First-principles data

crystal; symmetry; case; functional; remark; result; measured
Hf3SiO8; Immm, no. 71; biaxially strained by -2.25% in the (100) plane, cell otherwise fixed; DFT-PBEsol; -; "harmonic average of the effective mass of holes over crystal directions 1.631 m₀; E_strained − E_unstrained 19.65 meV/atom; average in-plane normal stress (+ tensile, − compressive) -12.72 GPa"; -
orthorhombic perovskite barium lead oxide; -; biaxially strained by +0.8% in the (001) plane; HSE06@PBE; doubtful: the step to a band edge, which was taken from another method's bands, may not hold here; calculated min. direct gap 0.473 eV; -
PtCu; P-6m2, no. 187; -; SevenNet-l3i5 (machine-learned potential); -; V/N 14.0 A^3/atom; -
Sc3AlN4; Pmmm; +1.5% biaxial strain in the (100) plane; TPSS; -; calculated VBM–CBM gap 0.40 eV; -
Sc3PbC; Pm-3m; -; DFT-PBE; -; ΔE_f -0.73 eV/atom; -
BaHF; F-43m; on the lattice of SrHF; DFT-PBEsol; -; calculated VBM–CBM gap 3.32 eV; -
Co3PdSi4; R3, no. 146; at 16 gigapascals; DFT-PBEsol; -; V/N 10.7 A^3/atom; -
Ag3PS4 (silver orthothiophosphate); I-42m, no. 121; -; DFT-r2SCAN; -; V/N 21.6 A^3/atom; Ag3PS4 (Pmn21): volume 21.32 Å³/atom (diffraction)
CdI2-type vanadium(IV) telluride; -; -; DFT-PBEsol; without LO-TO splitting; highest-frequency Γ mode without LO–TO splitting 292 cm-1; -
L10 NiFe; -; [001] axis strained uniaxially by +1.6%; DFT-PBE; -; V/N 11.4 A^3/atom; unstrained NiFe (P4/mmm): volume 11.49 Å³/atom (diffraction)
LiBiHf2O6; P4/mmm; on the lattice of LiBiTi2O6; DFT-HSE06; -; calculated VBM–CBM gap 3.72 eV; -
GdPd; Cmcm, no. 63; -; DFT-PBEsol; -; "N(E) within ~0.2 eV of E_F 0.761 states/eV per atom; average v_F 4.300 10⁵ m/s; spin polarization ratio near the Fermi energy -11.82 %; maximum site-projected spin moment 6.839 Bohr magnetons"; -
NbW3C2N2; Pmm2, no. 25; biaxially strained by +1% in the (001) plane; DFT-r2SCAN; -; V/N 10.7 A^3/atom; -
SiGe; Pmma, no. 51; -; PW91; -; softest optical mode frequency at q = 0 (negative if unstable) 99.17 cm-1; -
NiPd; Pm-3m; -; DFT (LDA); doubtful: the k-mesh, or the interpolation on it, may be too coarse; ΔE_f 0.08 eV/atom; -
Pb3Mg2S4Se; R3m, no. 160; -; MACE-MPA-0 (machine-learned potential); -; "Voigt–Reuss–Hill shear modulus 26.50 GPa; VRH Young's modulus 68.44 GPa; ν_VRH 0.291; polycrystalline P-wave velocity 3.846 km s⁻¹; isotropic aggregate V_S 2.088 km s⁻¹; θ_D from the mean sound velocity 240.6 K"; -
InGa2N3; P3m1, no. 156; biaxially strained by +1% in the (0001) plane; HSE06@PBE; -; calculated min. direct gap 1.398 eV; -
Ag2CuIn; P3m1, no. 156; at 4 gigapascals; DFT (LDA); -; N(E) within ~0.4 eV of E_F 0.299 states/eV per atom; -
MnP-type NiSi; Pnma; +2.4% biaxial strain in the (001) plane; DFT-PBEsol; -; "cell parameter a 5.242 angstrom; lattice parameter b 3.430 angstrom; c 5.370 angstrom; mass density 5.970 g/cm³; mean distance to the closest neighbouring atom 2.284 angstrom; shortest center-to-vertex distance in the Ni coordination polyhedron 2.284 angstrom"; "NiSi (Pnma): a = 5.186, b = 3.331, c = 5.625 Å (powder X-ray diffraction, on the paper's own axes); unstrained NiSi (Pnma): density 5.927 g/cm³ (X-ray)"
cubic perovskite KMgF3; Pm-3m; -; DFT (LDA); -; static dielectric constant 6.4; static permittivity 5.39 (single crystal, infrared reflectivity at room temperature)
Sr2MnCoO6; P4/mmm, no. 123; biaxially strained by -1% in the (110) plane; PET-OMat-S (machine-learned potential); -; "E_strained − E_unstrained 1.807 meV/atom; average in-plane normal stress (+ tensile, − compressive) -2.587 GPa"; -
W4SeS7; Cm, no. 8; -; PBE0@PBE; -; calculated min. direct gap 2.647 eV; -
L11 NiCu; R-3m; -; DFT-PBEsol; doubtful; N(E) within ~0.2 eV of E_F 0.895 states/eV per atom; -
Ni3Ag2CuSn2; Pmm2, no. 25; biaxially strained by +1% in the (001) plane; MACE-MPA-0 (machine-learned potential); doubtful: it relaxed to a cell whose proportions differ from the given one's by over 8%; V/N 15.2 A^3/atom; -